Simulation summary

Cr2C in Pbcn by r2SCAN meta-GGA => K0 139 GPa
Co21Sc2B6 in Fm-3m, No. 225 by r2SCAN meta-GGA => K0 197 GPa
Y2GeP in Cmcm, No. 63 by r2SCAN meta-GGA => K0 86 GPa
ScTiAs in P4/nmm, (001) surface by r2SCAN meta-GGA => surface energy σ 1.17 J/m2
NiMnIn2O6 in P21/c by r2SCAN+U => calculated minimum vertical gap between the valence and conduction bands 1.93 eV
MgLi4Ge in P-3m1, No. 164 by r2SCAN meta-GGA (remark: the magnetic order is undecided) => magnetic moment per atom 0.05 μB/atom
BaLu2Te4 in Pnma by r2SCAN meta-GGA => density 6.85 g/cm3, ΔE vs. competing phases -34 meV atom⁻¹, energy of cohesion 4.58 eV atom⁻¹
MnBO3 in C2/c, No. 15 by r2SCAN+U => calculated minimum vertical gap between the valence and conduction bands 0.62 eV
Ga4Mn in Im-3m, No. 229, double counting: fixed, kelvin: 600 by r2SCAN+DMFT at 600 K with a fixed double counting, paramagnetic => band gap of the paramagnetic state from DMFT 0.0 eV, maximum single-axis long-lived local moment of the paramagnetic phase from DMFT 0.62 μB, largest instantaneous local magnetic moment along one axis from DMFT 1.99 μB; vs expt.: Ga4Mn (Im-3m): band gap = 0 eV (a metal, no gap)
proustite (Ag3AsS3) by r2SCAN meta-GGA => density 5.41 g/cm3, ΔE vs. competing phases -6 meV atom⁻¹, energy of cohesion 3.07 eV atom⁻¹; vs expt.: density = 5.55 g/cm³ (proustite, given as specific gravity)
Ag2CaTe2 in P-3m1, No. 164 by r2SCAN+rVV10 => density 6.28 g/cm3, ΔE vs. competing phases 23 meV atom⁻¹, energy of cohesion 3.51 eV atom⁻¹
Ni6O7(2 2 -1) in P-1, No. 2 by r2SCAN meta-GGA => surface energy σ 1.05 J/m2